First-principles data

formula	symmetry	system	theory	remark	result	observed
Gd₃GaO	P-4m2	-	r2SCAN meta-GGA	-	magnetic moment 0.00 μB per atom	-
In₂Al₅P₄As₃	R3m	-	GAM	-	formation energy per atom 0.07 eV per atom	-
Ga₂Si₂S₃O₃	P1	-	SevenNet-0 (machine-learned potential)	-	bulk modulus B0 44 GPa	-
ordered Mg₀.₇₅Hg₀.₂₅Te	P-43m	under uniaxial strain of +1.5% in the [001] direction	r2SCAN meta-GGA	-	total energy per atom referenced to zero strain 0.562 meV atom⁻¹; uniaxial stress σ (positive in tension) 0.358 GPa	-
AgZnPO4	I-4	-	HSE06 hybrid DFT	-	cell volume per atom 14.5 Å3/atom	AgZnPO4 (P21/c): volume 14.08 Å³/atom (296 K, diffraction)
KZn4P2As	P4/mmm	-	GGA-PBEsol	doubtful: the gap is so narrow that the bands may be inverted	hole eff. mass (directional harmonic avg.) 0.502 m0	-
AgSnSb	F-43m	-	PET-OMAD-S (machine-learned potential)	-	cell volume per atom 25.4 Å3/atom	-
hcp Cu	P63/mmc	-	DFT-LDA	-	density of states within about 0.2 eV of the Fermi energy 0.311 states/eV per atom; average Fermi velocity 10.21 10⁵ m/s	-
MgY₂Rh₂	Immm	pressurized to 1.5 GPa	rMS-RPBEl	-	cell volume per atom 20.8 Å3/atom	-
TiCoCuAl	Pmm2	-	HSE12	-	calculated energy band gap 0.00 eV	-
Ba₄PtP	P2/m	-	HSE06 hybrid DFT	without LO-TO splitting	highest optical phonon frequency at Γ 206 cm^-1	-
SrLaAg₂Si₂	P-3m1	-	HSE06 hybrid DFT	-	wavenumber of the lowest-lying optical phonon at the Brillouin zone centre (negative if imaginary) 81.14 cm^-1	-